gamma-InSe [R3m] by r2SCAN+rVV10 and r2SCAN → C11 71.6 GPa, C12 23.8 GPa, C13 12.8 GPa, C33 32.4 GPa, C44 10.1 GPa, C14 3.0 GPa [expt.: C33 36 GPa]
LiH₂PO₄ [Pna2₁] by r2SCAN → C11 46.6 GPa, C12 20.7 GPa, C13 26.8 GPa, C22 63.1 GPa, C23 21.1 GPa, C33 63.2 GPa
ZnBeTe2 [Pna21] by r2SCAN+rVV10 and r2SCAN → C11 102 GPa, C12 38.0 GPa, C13 25.2 GPa, C22 104 GPa, C23 25.8 GPa, C33 123 GPa
N₂H₈VOF₄ [Pna2₁] by r2SCAN+U+rVV10 and HSE06 → C44 22.0 GPa, C55 15.8 GPa, C66 24.6 GPa
N₂H₇VO₅P [P2₁] by r2SCAN+U+rVV10 and HSE06 → C44 20.4 GPa, C55 26.9 GPa, C66 32.0 GPa, C15 2.6 GPa, C25 5.4 GPa, C35 7.3 GPa
SnIn₂CoO₆ [R3] by r2SCAN+U and HSE06 → C15 -3.0 GPa
GaInMgSe₄ [I4̄] by r2SCAN+rVV10 and r2SCAN → C16 2.6 GPa
CaV4O10 [Pmm2] by r2SCAN+U and HSE06 → C44 20.7 GPa, C55 31.7 GPa, C66 63.5 GPa
GeB₂F₈ [C2] by r2SCAN+rVV10 and r2SCAN → C11 56.8 GPa, C12 11.4 GPa, C13 27.5 GPa, C22 43.9 GPa, C23 10.7 GPa, C33 45.2 GPa
AlGaZnTe₄ [I4̄] by r2SCAN+rVV10 and r2SCAN → C11 55.1 GPa, C12 25.5 GPa, C13 29.0 GPa, C33 58.6 GPa, C44 31.3 GPa, C66 29.8 GPa
La2O2(SeO3) [Pc] by r2SCAN → C44 29.1 GPa, C55 36.7 GPa, C66 24.1 GPa, C15 -9.6 GPa, C25 -6.5 GPa, C35 -10.1 GPa
Cs₃N₄H₁₂F₃ [I4̄3d] by r2SCAN → C11 35.8 GPa, C12 18.1 GPa, C44 9.2 GPa